CH6ClNO (Pbcm): theory against experiment

Volume
- calculated, r2SCAN+rVV10: 9.69 Å³/atom
- lab: 10.24 Å³/atom (100 K, diffraction)